Simulation summary

DFT (PBE) run on ScAl5N6 (R3) finished: static εr = 10
DFT (r2SCAN) run on HfZrSe4, sheet, +3% uniaxial strain along a shortest lattice vector finished: mh* (harmonic average over directions) = 0.199 m_0, strain energy = 7.738 meV per atom, 2D uniaxial stress σ (positive in tension) = 1.979 N/m
DFT (PBE) run on TiTaC2 (R3m), -2% biaxial strain in the (0001) plane finished: (0001) out-of-plane strain = 1.861 %
DFT (r2SCAN) run on HfO2 (P42/nmc) finished: bulk modulus = 203 GPa; vs expt.: HfO2 (PbCl2 type, Pnma): bulk modulus = 340 GPa
DFT (PBE) run on CsCl-type YRh finished: bulk modulus = 108 GPa
DFT (PBE) run on cubic spinel copper chromite finished: cell length a = 8.371 Å, D_calc = 5.243 g/cm³, average nearest-neighbor distance = 1.988 Å; vs expt.: a = 8.35 Å (spinel); CuCr2O4 (tetragonal spinel, I41/amd): density = 5.4 g/cm³
DFT (PBEsol) run on cadmium zinc selenide CdZnSe2 (No. 166) finished: mean Fermi speed = 4.248 10⁵ m/s
revTPSS run on pyrite-type palladium disulfide (No. 205) finished: volume per atom = 17 Å³ per atom; vs expt.: PdS2 (Pbca): volume = 18.99 Å³/atom (diffraction)
DFT (PBEsol) run on CsYHf2O6 (P4/mmm) (remark: doubtful: it includes the strain energy of another functional's geometry) finished: formation enthalpy = -3.1 eV atom⁻¹
DFT (PBE) run on K2TaSbO6 (No. 225) finished: D_calc = 6.095 g/cm³, average nearest-neighbor distance = 2.173 Å, cell length a = 8.040 Å, average distance from the K site to its 3 nearest neighbors = 2.842 Å
SevenNet-0 (machine-learned potential) run on W3MoO12 (P4/mmm), -1% biaxial strain in the (001) plane finished: volume per atom = 14 Å³ per atom
MACE-MPA-0 (machine-learned potential) run on Hg2SeTe (No. 160) finished: volume per atom = 34 Å³ per atom
PET-OMat-S (machine-learned potential) run on chromium aluminum niobium selenide Cr2AlNbSe6 (No. 146), +0.75% isotropic strain within the (0001) plane finished: strain energy = 0.789 meV per atom, average in-plane normal stress (+ tensile, − compressive) = 0.786 GPa
PET-OMat-S (machine-learned potential) run on Pb5Ge11 (P3m1), +2% biaxial strain in the (0001) plane finished: volume per atom = 31 Å³ per atom
GFN1-xTB (tight binding) run on Ag (Fm-3m) finished: VRH shear modulus G = 23.40 GPa, E_VRH = 65.66 GPa, second-order elastic constant C11 = 132.6 GPa, second-order elastic constant C12 = 103.0 GPa, second-order elastic constant C44 = 31.79 GPa, ν_VRH = 0.403; vs expt.: shear modulus = 27 GPa (approximate), Young's modulus = 81 GPa (fcc, 293 K), C11 = 120 GPa (fcc, single crystal, 298 K), C12 = 89.7 GPa (single crystal, 293 K, isothermal), C44 = 46.1 GPa, Poisson's ratio = 0.36 (polycrystalline average)
hybrid DFT (HSE06) run on manganese(II) chloride (MnCl2) (No. 12), -1.2% isotropic strain within the (001) plane finished: magnetic moment = 0.0 μB/atom